Simulation summary

At the HSE06 hybrid DFT level, low quartz (SiO2) shows a calculated E_gap of 7.8 eV. When it is measured, the band gap is 8.9 eV (hexagonal, direct).
At the r²SCAN+U+rVV10 level, WSeF2 in Pccn, No. 56 shows a calculated E_gap of 1.5 eV.
According to HSE06 hybrid DFT, CaSiO3 in R-3, No. 148 has a calculated E_gap of 7.7 eV.
At the GW (G₀W₀@r²SCAN) level, orthorhombic BeSiN2 shows a calculated E_gap of 7.4 eV.
At the r²SCAN+rVV10 level, In2BiSb in P2/m shows a calculated E_gap of 0.0 eV.
According to HSE06 hybrid DFT, YZnAsO in P4/nmm, No. 129 has a calculated E_gap of 1.8 eV. In experiments on YZnAsO (P4/nmm), the band gap is 1.9 eV (optical).
At the HSE06+D3 level, RuPoBr6 in P-31c, No. 163 shows a calculated E_gap of 1.9 eV.
At the HSE06 hybrid DFT level, Na4Ni5O10 in P-1, No. 2 shows a calculated E_gap of 2.1 eV.
At the HSE06 with spin-orbit coupling level, stannite-type Cu2HgSiTe4 shows a calculated E_gap of 0.6 eV.
According to HSE06 hybrid DFT, La3AcAl4O12 in R-3c has a calculated E_gap of 5.3 eV.
According to r2SCAN meta-GGA, K3SrF5 in P2_1/m, No. 11 has a calculated E_gap of 6.6 eV.
At the r²SCAN+U level, Fe2O(O2)2 in Imm2, No. 44 shows a calculated E_gap of 1.4 eV.
At the HSE06 hybrid DFT level, Cu4MgO5 in I4/m, No. 87 shows a calculated E_gap of 3.0 eV.
At the r²SCAN+U level, Zn3FeO4 in P2_1, No. 4 shows a calculated E_gap of 0.2 eV.
At the rev-vdW-DF2 level, K2Sb2Te3 in R-3m, No. 166 shows a calculated E_gap of 0.0 eV.
According to HSEsol, Cs2CuInCl6 in Fm-3m, No. 225 has a calculated E_gap of 1.4 eV.
According to r2SCAN meta-GGA, antiperovskite Rb3AuO in Pm-3m, No. 221 has a calculated E_gap of 0.3 eV.
At the r2SCAN meta-GGA level, TlTi2O2 in I4/mmm, No. 139 shows a calculated E_gap of 0.0 eV.
According to HSE06 hybrid DFT, AgGaS2 in Fd-3m, No. 227 has a calculated E_gap of 0.6 eV. Measurements on AgGaS2 (chalcopyrite, I-42d) find a band gap of 2.73 eV (300 K).
At the HSE06 hybrid DFT level, MgIn2Te4 in I-4, No. 82 shows a calculated E_gap of 2.0 eV.
According to r²SCAN+rVV10, Ga3S4 in P2_1/c, No. 14 has a calculated E_gap of 2.4 eV.
At the HSE06 hybrid DFT level, V2O5 in P2_1/c, No. 14 shows a calculated E_gap of 2.9 eV. As measured, V2O5 (orthorhombic alpha-V2O5, Pmmn) has an optical gap of 2.47 eV (powder, UV-Vis absorption).
At the r2SCAN meta-GGA level, GdAlO2 in P21/c shows a calculated E_gap of 0.0 eV.
According to r²SCAN+U, La2NiO5 in Pc, No. 7 has a calculated E_gap of 0.0 eV.
According to HSE06 hybrid DFT, MnZrO4 in I4_1md, No. 109 has a calculated E_gap of 2.5 eV.
At the HSE06 hybrid DFT level, LaCe2YO6 in P3m1, No. 156 shows a calculated E_gap of 2.8 eV.
At the r²SCAN+U level, LaNiInRuO6 in R3 shows a calculated E_gap of 0.2 eV.
At the r2SCAN meta-GGA level, Zn2Co3IrS8 in P4_332, No. 212 shows a calculated E_gap of 0.9 eV.
According to r2SCAN meta-GGA, NaSi2N3 in Cmc2_1, No. 36 has a calculated E_gap of 4.9 eV.
According to GW (G₀W₀@r²SCAN), CsPO3 in Pnma, No. 62 (start: r²SCAN) has a calculated E_gap of 8.4 eV.
At the DD-RSH-CAM level, AlPO4 in P-1, No. 2 shows a calculated E_gap of 10.8 eV. Experiment gives AlPO4 (phase not stated) an optical gap of 8.1 eV.
According to r2SCAN meta-GGA, ScGa5As in P-1, No. 2 has a calculated E_gap of 0.0 eV.